DFT results

With r²SCAN+D3(BJ)-ATM, we obtain for Au2CuSn (R3m) a formation energy of 0.00 eV/atom.

With optB86b-vdW, we obtain for TaPt5 (No. 12) (remark: doubtful: it includes the strain energy of another functional's geometry) a formation energy of -0.53 eV/atom.

Calculations on Pd2In (No. 227) with DFT-LDA yield a formation energy of -0.20 eV/atom. Measurements on Pd2In (Pnma) find a formation enthalpy of -181.2 kJ/mol (powder, 320 K, liquid-tin solution calorimetry).

With r2SCAN meta-GGA, we obtain for Ba2PdAuP2 (No. 187) a formation energy of -1.07 eV/atom.

Calculations on Sr4MgTe5 (No. 166) with GAM yield a formation energy of -1.13 eV/atom.

Calculations on Ag4C2SO5 (No. 6) with HSE06 hybrid DFT (remark: doubtful: it includes the strain energy of another functional's geometry) yield a formation energy of -0.66 eV/atom.

Calculations on La5Si (Cmmm) with HSE06 hybrid DFT (remark: doubtful: it includes the strain energy of another functional's geometry) yield a formation energy of -0.15 eV/atom.

With HSE06 hybrid DFT, we obtain for Mg2ZrS3O (No. 8) a formation energy of -1.88 eV/atom.

With MACE-MPA-0 (machine-learned potential), we obtain for BaTaO3 (No. 221) a formation energy of -3.00 eV/atom.

With r²SCAN-L, we obtain for ZrAgSi (No. 187) a formation energy of -0.25 eV/atom.

With mBEEF, we obtain for PtLi2In (No. 123) a formation energy of -0.60 eV/atom.

With r²SCAN+D3(BJ), we obtain for Ca6InGaO2 (No. 225) (remark: doubtful: it includes the strain energy of another functional's geometry) a formation energy of -1.57 eV/atom.

Calculations on KAlSbH (No. 160) with r²SCAN+SOC (remark: doubtful: it includes the strain energy of another functional's geometry) yield a formation energy of -0.45 eV/atom.

With DFT (PBEsol), we obtain for BaPdH6 (No. 166) a formation energy of -0.35 eV/atom.

Calculations on Ge3Bi2Se2Te4 (R3m) with LDA+SOC (remark: doubtful: it includes the strain energy of another functional's geometry) yield a formation energy of -0.11 eV/atom.

With DFT (PBEsol), we obtain for Ir2CoNiCu2Al6 (No. 107) a formation energy of -0.60 eV/atom.